DFT results

| Formula | Symmetry | Case | Functional | Result | experimental value |
|---|---|---|---|---|---|
| L10 CoPt | P4/mmm | - | PBEsol | density of states within about 0.2 eV of the Fermi level 1.103 states/eV per atom; mean Fermi velocity 3.954 10⁵ m/s; spin polarisation near the Fermi level -61.30 %; largest spin moment on one atom 1.827 μB | ordered moment 1.7 μB (for Co, on a powder) |
| MoAlO2 | R-3m | under 8 GPa pressure | r2SCAN | density of states within about 0.2 eV of the Fermi level 0.243 states/eV per atom; mean Fermi velocity 6.890 10⁵ m/s | - |
| Co3CuAl2 | P3m1 | - | PBEsol+SOC | density of states within about 0.2 eV of the Fermi level 1.009 states/eV per atom; largest spin moment on one atom 1.223 μB; largest orbital moment on one atom, in size 0.057 μB | - |
| YCo | Cmcm | ε_[100] = -3%, uniaxial | HSEsol | density of states within about 0.2 eV of the Fermi level 0.469 states/eV per atom; mean Fermi velocity 4.237 10⁵ m/s | - |
| BaSrIrMg | R3m | biaxial ε∥ = -1.2%, (0001) plane | PBEsol | density of states within about 0.2 eV of the Fermi level 0.789 states/eV per atom; energy relative to the unstrained cell 2.678 meV/atom; mean in-plane stress, positive in tension -1.018 GPa | - |
| rocksalt TaC | Fm-3m | -3.6% (111) biaxial strain, out-of-plane dimension fixed | rev-vdW-DF2 | density of states within about 0.2 eV of the Fermi level 0.282 states/eV per atom; mean Fermi velocity 10.33 10⁵ m/s; energy relative to the unstrained cell 77.57 meV/atom; mean in-plane stress, positive in tension -33.98 GPa | - |
| FeV2Si2 | P4/mbm | - | PBEsol | density of states within about 0.2 eV of the Fermi level 0.710 states/eV per atom; spin polarisation near the Fermi level -22.41 %; largest spin moment on one atom 1.196 μB | - |
| VHfTaSe6 | R3 | - | r²SCAN+D3(BJ) | density of states within about 0.2 eV of the Fermi level 0.354 states/eV per atom; spin polarisation near the Fermi level 84.95 %; largest spin moment on one atom 1.855 μB | - |
| CoPt2Ni5 | I4/mmm | ε_[001] = -1.5%, uniaxial | r²SCAN+SOC | density of states within about 0.2 eV of the Fermi level 0.980 states/eV per atom; largest spin moment on one atom 2.094 μB; largest orbital moment on one atom, in size 0.064 μB | - |
| SrPdSn2 | Cmcm | - | HSE06 | density of states within about 0.2 eV of the Fermi level 0.341 states/eV per atom; shear modulus (Hill average) 26.18 GPa; Young's modulus (Hill average) 68.59 GPa; Poisson's ratio (Hill average) 0.310; longitudinal speed of sound in a polycrystal 3.724 km/s; transverse speed of sound in a polycrystal 1.955 km/s | - |
| CrB-type MnB | - | biaxial ε∥ = -0.8%, (010) plane | HSE06 | density of states within about 0.2 eV of the Fermi level 0.271 states/eV per atom; spin polarisation near the Fermi level 1.07 %; largest spin moment on one atom 2.590 μB | - |
| Ge3S4Te2 | P3m1 | - | rev-vdW-DF2 | density of states within about 0.2 eV of the Fermi level 0.452 states/eV per atom | - |